Simulation summary

| Formula | Symmetry | System | Method | Remark | Result | measured |
|---|---|---|---|---|---|---|
| tetragonal FeCo4In5 | P4/mmm, no. 123 | - | PET-OMat-S (machine-learned potential) | - | elastic constant C44 67.86 GPa; Poisson's ratio (Hill average) 0.336; longitudinal speed of sound in a polycrystal 4.065 km/s; transverse speed of sound in a polycrystal 2.021 km/s; elastic Debye temperature 271.1 K | - |
| FeB-type MnB | Pnma | +1.5% uniaxial strain along [010] | PET-OMat-S (machine-learned potential) | - | volume 8.4 Å³ per atom | unstrained MnB (Pnma): volume = 8.59 Å³/atom (300 K, diffraction) |
| orthorhombic AgAuAl | Fmm2, no. 42 | - | PET-OMat-S (machine-learned potential) | - | volume 16.8 Å³ per atom | - |
| tetragonal Ga5H9 | I4mm, no. 107 | pressure: 2 GPa | rev-vdW-DF2 | - | calculated band gap 1.70 eV | - |
| triclinic C10H6Se2 | P-1, no. 2 | pressure: 1 GPa | MS0 | - | calculated band gap 2.45 eV | - |
| orthorhombic Ag13In3 | Amm2, no. 38 | - | MACE-MPA-0 (machine-learned potential) | without LO-TO splitting | highest zone-center phonon frequency 145 cm⁻¹ | - |
| tetragonal Cd2OSe | P4/nmm, no. 129 | lattice fixed to that of Ca2OSe | MS1 | - | calculated band gap 0.00 eV | - |
| gamma-TiCu | - | strained +0.75% in shear between [001] and [100] | MACE-MPA-0 (machine-learned potential) | - | energy relative to the unstrained cell 0.214 meV/atom; shear stress 0.636 GPa | - |
| monoclinic ordered Mg0.5Cd0.5Cl | C2/m, no. 12 | - | HISS | - | calculated band gap 0.33 eV | - |
| monoclinic SiF4 | C2/c, no. 15 | (001) plane strained biaxially by +2%, remaining dimensions unchanged | HSE06+D3 | - | mean distance to the nearest neighbour 1.564 Å; shortest distance from F to its first shell of neighbours 1.564 Å; longest distance from F to its first shell of neighbours 1.565 Å | - |
| TiVCr2N4 | Pmm2 | - | r2SCAN meta-GGA | doubtful | calculated band gap 0.00 eV | - |
| orthorhombic AgCu2AsS4 | Pmn2_1, no. 31 | - | MACE-MPA-0 (machine-learned potential) | - | volume 20.0 Å³ per atom | - |
| orthorhombic TiB | Pnma, no. 62 | - | mBEEF | - | density of states within about 0.2 eV of the Fermi level 0.467 states/eV per atom | - |
| tetragonal Fe2NiZnP | P4/mmm, no. 123 | - | AM05 | not the ground state | net magnetic moment 0.79 μB per atom | - |
| monoclinic YSeF | C2/m, no. 12 | - | SevenNet-0+D3(BJ) (machine-learned potential) | - | formation energy -2.86 eV per atom | - |
| orthorhombic Mg2ZnAs2 | Ibam, no. 72 | - | r2SCAN meta-GGA | doubtful: the gap is so narrow that the bands may be inverted | hole mass (harmonic mean over directions) 0.313 m_e | - |